Formula; Space group; System; Method; Remark; Result; measured
Ge2SeTe; -; ultrathin sheet; rMS-RPBEl; doubtful; electron band mass 0.33 m0; -
TiNiAl; P63/mmc, No. 194; cell parameters taken from TiPdAl; r²SCAN; -; magnetic moment per atom 0.1 μ_B/atom; -
EuZnSbF; P4/nmm, No. 129; +2.25% [001]/[100] shear strain; r²SCAN; -; magnetic moment per atom 1.7 μ_B/atom; -
C2H4N2S2; P21/c, No. 14; 2 GPa; HSE06+D3(BJ); without LO-TO splitting; highest phonon wavenumber at q = 0 (without LO–TO splitting) 3244 cm⁻¹; -
AuRhS2; P2/c, No. 13; -; optB88-vdW; -; bulk modulus B0 107 GPa; -
LaAu2Li2; I4/mmm, No. 139; -; GGA-PBEsol; -; bulk modulus B0 54 GPa; -
chalcopyrite AgAlSe2; I-42d, No. 122; -; HSE; -; "calculated smallest valence-to-conduction band gap at the same k-point 2.324 eV; orientationally averaged effective hole mass (harmonic average) 0.512 m0"; band gap = 2.7 eV (powder, diffuse reflectance)
ZrV2WN2; Pmma; -; GGA-PBEsol; -; "DOS within ~0.4 eV of EF 0.510 states/eV per atom; configurational energy (P4mm ordering taken as zero) -45.48 meV atom⁻¹"; -
C5As4; R3c, No. 161; 2 GPa; rev-vdW-DF2; -; calculated VBM–CBM gap 0.0 eV; -
GaAl5P4As2; Cm; +2% biaxial strain in the (001) plane; r2SCAN+rVV10; -; electron band mass 0.27 m0; -
Ti2CrAg; P4/mmm; on the lattice of Zr2CrAg; WC; doubtful; mean magnitude of the group velocity on the Fermi surface 2.510 10⁵ m/s; -
Ba2MgAg3Sn4; P-4m2, No. 115; -; optB88-vdW; doubtful: it includes the strain energy of another functional's geometry; heat of formation -0.5 eV atom⁻¹; -
Pb5SSeTe3; R3m; -; r²SCAN; -; cell volume per atom 42 Å³/atom; -
CoSe; R-3m, No. 166; cell parameters taken from MnSe; MACE-MPA-0 (machine-learned potential); -; ω_max(Γ) of the simulation cell 102.2 cm⁻¹; -
Heusler CeAu2In; -; -; AM05; doubtful; mean magnitude of the group velocity on the Fermi surface 2.238 10⁵ m/s; -
Cu2VTe3Se; Cm, No. 8; -; PBEsol+DMFT; -; "largest persistent d-electron local moment in the paramagnet 0.104 Bohr magnetons; maximum equal-time d-shell moment 1.844 Bohr magnetons; quasiparticle mass renormalization 1.043"; -
LaAu2Cu2; I4/mmm, No. 139; -; r²SCAN; -; "D_calc 11.08 g cm⁻³; mean distance to the closest neighbouring atom 2.701 Å; a 4.092 Å; unit cell dimension c 11.82 Å; ⟨d⟩ from the Cu site to its 8 NNs 2.734 Å"; -
RhCo3Ni2Cu6; I4/mmm, No. 139; -; MACE-MPA-0 (machine-learned potential); -; heat of formation 0.1 eV atom⁻¹; -
In4GaN5; I-4m2, No. 119; -; GGA-PBEsol; -; cell volume per atom 15 Å³/atom; -
C7H5As; Pc, No. 7; -; r2SCAN+D3(BJ); -; calculated smallest valence-to-conduction band gap at the same k-point 3.014 eV; -
C10H6Cl2N4; P-1, No. 2; -; r2SCAN+D3(BJ); -; calculated smallest valence-to-conduction band gap at the same k-point 1.854 eV; -
InB3P2Sb2; Cmm2, No. 35; -; HSE; -; calculated VBM–CBM gap 0.0 eV; -
C8H5BrN4; P-1; at 3 GPa; DD-RSH-CAM; -; calculated VBM–CBM gap 4.6 eV; -
Sr2Ni2GeSi; P4mm, No. 99; -; GGA-PBEsol; -; DOS within ~0.2 eV of EF 0.660 states/eV per atom; -
Mg4CdZnS6; P2/m, No. 10; 2 GPa; HSE; -; calculated VBM–CBM gap 2.5 eV; -
InTe2; P-3m1, No. 164; (10-10)-plane biaxial strain: +1%, cell clamped out of plane; HSE; -; "DOS within ~0.2 eV of EF 0.519 states/eV per atom; mean magnitude of the group velocity on the Fermi surface 7.950 10⁵ m/s"; -
C2ClNO; P-1, No. 2; 1.5 GPa; HSE06+D3; -; "a 3.858 Å; lattice parameter b 6.561 Å; unit cell dimension c 6.638 Å; D_calc 1.846 g cm⁻³; mean distance to the closest neighbouring atom 1.279 Å; distance from carbon to the closest atom in its first coordination shell 1.152 Å"; -
Na3CrBr6; P-31c; on the lattice of Na3CrCl6; r²SCAN; -; magnetic moment per atom 0.3 μ_B/atom; -
Na3CrI6; P-31c, No. 163; -; GGA-PBEsol; -; magnetic moment per atom 0.3 μ_B/atom; -
Ag2O; P42/mnm, No. 136; -; HSE; doubtful: it includes the strain energy of another functional's geometry; heat of formation 0.1 eV atom⁻¹; Ag2O (Pn-3m): formation enthalpy = -30.6 kJ/mol (298 K)
Co2Ni; C2/m, No. 12; -; optPBE-vdW; doubtful: it includes the strain energy of another functional's geometry; heat of formation 0.0 eV atom⁻¹; -
KSbSeTe; R3m; -; PET-MAD-S 1.6 (machine-learned potential); -; cell volume per atom 33 Å³/atom; -